{"compound": "ordered Mo₀.₂₅W₀.₇₅", "space_group": "Fm3̄m, #225", "method": "PBEsol", "V/N [A^3/atom]": 15.6}
{"compound": "FeIr₂Ni₄Ge", "space_group": "P4/mmm, #123", "system": "(100) biaxial strain, ε = -0.5%", "method": "MACE-MPA-0 (machine-learned potential)", "V/N [A^3/atom]": 12.3}
{"compound": "GaB₅N₃P₃", "space_group": "P3m1, #156", "system": "at p = 3 GPa", "method": "r2SCAN+D3(BJ)", "relative change in volume ΔV/V_0 [%]": -2.430}
{"compound": "Al₃P₂As", "space_group": "P3m1, #156", "system": "+2.4% equibiaxial strain in (0001), other strain components zero", "method": "PBE", "remark": "without LO-TO splitting", "highest phonon wavenumber at q = 0 (without LO–TO splitting) [cm⁻¹]": 410}
{"compound": "cubic double perovskite ScPb₂TaO₆", "method": "PBE", "a-axis length [Å]": 8.195, "density [g/cm^3]": 8.886, "average nearest-neighbor distance ⟨d_NN⟩ [Å]": 2.188, "experiment": "a = 8.136 Å (powder X-ray diffraction)"}
{"compound": "CsCl-type NiAl", "system": "(111) biaxial strain, ε = +1.6%", "method": "PBEsol", "lowest optical phonon frequency at Γ (imaginary shown as negative) [cm⁻¹]": 277.7}
{"compound": "MgHfSi2O7", "space_group": "C2", "system": "-2.4% biaxial strain in the (010) plane", "method": "PBEsol", "effective mass of electrons [m_e]": 0.75}
{"compound": "LiMnPO₄", "space_group": "R3̄, #148", "method": "PBE+U", "remark": "not the ground state; doubtful: it includes the strain energy of another functional's geometry", "energy per atom referenced to the Pnma structure [meV atom⁻¹]": 84.03}
{"compound": "ordered Sn₀.₃₇₅Si₀.₁₂₅Ge₀.₅", "space_group": "Cm, #8", "system": "(001) biaxial strain, ε = -1%", "method": "WC", "V/N [A^3/atom]": 26.9}
{"compound": "FePt₂Ni", "space_group": "P4/mmm, #123", "system": "uniaxial [001] strain of -1%", "method": "EAM (force field)", "V/N [A^3/atom]": 12.7}
{"compound": "AlN", "space_group": "P6₃/mmc, #194", "method": "MS2", "direction-averaged hole mass m_h (harmonic mean) [m_e]": 1.984}
{"compound": "Se", "space_group": "P3₁21, #152", "system": "+3% equibiaxial strain in (0001), other strain components zero", "method": "PBE+D3(BJ)", "average nearest-neighbor distance ⟨d_NN⟩ [Å]": 2.430, "minimum first-shell coordination distance d_min of Se [Å]": 2.430, "distance from selenium to the furthest atom in its first coordination sphere [Å]": 2.430}